First-principles data

ScAg2Mg [Fm-3m], -3.6% biaxial strain in the (110) plane by LAK → average DOS within approximately ±0.2 eV of the Fermi level 0.581 states/eV per atom, ⟨vF⟩ 5.503 10⁵ m/s
InGaAlAs3 [P3m1], -3% biaxial strain in the (0001) plane by DFT-PBE → perpendicular strain ε⊥ along the (0001) normal 1.426 %
Cs4ClBr3 [Cmmm], -1% biaxial strain in the (001) plane by PBE+D4 (remark: doubtful) → reciprocal of the direction-averaged inverse hole effective mass 1.596 m_e
double perovskite Ba2MnMoO6 by DFT-PBE (remark: doubtful) → avg. NN distance at the Mn site (6 neighbors) 2.153 angstrom
SrCaZr2O6 [P4/mmm] by MACE-MPA-0 (machine-learned potential) → lowest zone-center optical phonon frequency (negative if imaginary) -144.2 cm-1
Ge3SiO8 [R-3] by MACE-MPA-0 (machine-learned potential) → average volume per atom 9 Å³/atom
1T-HfSe2 [P-3m1], +0.5% biaxial strain in the (0001) plane by hybrid DFT (HSE06) → calculated bandgap 0.9 eV [experiment: unstrained HfSe2 (P-3m1): band gap = 1.1 eV]
TiWAs2 [Imm2], -0.5% biaxial strain in the (010) plane by HSEsol (remark: doubtful: the step to a band edge, which was taken from another method's bands, may not hold here) → calculated bandgap 0.0 eV